monoclinic ordered Sc0.75In0.25N (#12), under biaxial strain of +1% in the (001) plane by LDA => average volume per atom 11.4 Å³/atom
rutile-type TaO2 by rSCAN => average volume per atom 11.7 Å³/atom; vs experiment: TaO2 (I41/a): volume = 11.31 Å³/atom (diffraction)
hexagonal MoP, at 3 GPa by GGA-PBE => average volume per atom 14.4 Å³/atom; vs experiment: MoP (P-6m2) at ambient pressure: volume = 14.35 Å³/atom (diffraction)
KLi2PS4 (I-42m) by GGA-PBE => average volume per atom 21.9 Å³/atom
hexagonal Mo1 Re1 S4 (#187), at 1 GPa by rev-vdW-DF2 => average volume per atom 17.3 Å³/atom
monoclinic Al1 Ga2 N3 (#8) by WC => average volume per atom 11.2 Å³/atom
trigonal Al1 B3 N2 P2 (#156) by MACE-MPA-0 (machine-learned potential) => average volume per atom 9.9 Å³/atom
monoclinic Ge1 O8 Ti1 Zr2 (#8), under biaxial strain of +2% in the (100) plane by GGA-PBEsol => average volume per atom 13.4 Å³/atom
orthorhombic ordered GaP0.75As0.25 (#38), at 1.5 GPa by r²SCAN => average volume per atom 20.5 Å³/atom
monoclinic Ir2 Ni1 Pt1 Si4 (#6) by MACE-MPA-0 (machine-learned potential) => average volume per atom 14.2 Å³/atom
cubic Cu1 H3 K1 (#221) by r²SCAN => average volume per atom 10.1 Å³/atom
hexagonal As1 Co1 Rh1 (#189), at 6 GPa by GGA-PBEsol => average volume per atom 13.0 Å³/atom; vs experiment: As1 Co1 Rh1 (Pnma) at ambient pressure: volume = 12.99 Å³/atom (diffraction)
hexagonal Ge1 Ni3 Pd3 Si2 (#174), at 8 GPa by GGA-PBEsol => average volume per atom 12.2 Å³/atom
rhombohedral Cr3 F12 K2 Li1 (#166) by PBE+U => average volume per atom 15.4 Å³/atom
Ce2NiSi3 (P-6m2), +3% uniaxial strain along [11-20] by SevenNet-l3i5 (machine-learned potential) => average volume per atom 19.4 Å³/atom
hexagonal N3 Ta1 W2 (#187) by GGA-PBE => average volume per atom 10.4 Å³/atom
tetragonal Cr1 F7 K1 Rb2 (#127) by PBE+U => average volume per atom 18.2 Å³/atom
orthorhombic Br1 Cr1 S1 (#59) by rev-vdW-DF2 => average volume per atom 22.0 Å³/atom
rhombohedral N6 Nb5 Zr1 (#155), at 1.5 GPa by PET-OMat-S (machine-learned potential) => average volume per atom 11.1 Å³/atom
orthorhombic Cd2 Hg1 Se3 (#44) by PBEsol+D3(BJ) => average volume per atom 27.5 Å³/atom
tetragonal Th2 Zn1 (#140) by r²SCAN => average volume per atom 26.9 Å³/atom; vs experiment: volume = 27.15 Å³/atom (diffraction)
1T-HfS2 (P-3m1), -1% uniaxial strain along [11-20] by PET-OMat-S+D3(BJ) (machine-learned potential) => average volume per atom 21.4 Å³/atom
tetragonal Al1 As3 Ga2 (#115), P-4m2 chemical order, 44% hetero-pairs by MACE-MPA-0+D3(BJ) (machine-learned potential) => average volume per atom 22.8 Å³/atom
tetragonal Fe2 Mg1 O4 (#141), under biaxial strain of +2.4% in the (100) plane by rigid-ion Morse (force field) => average volume per atom 10.6 Å³/atom; vs experiment: unstrained Fe2 Mg1 O4 (P4122): volume = 9.98 Å³/atom (diffraction)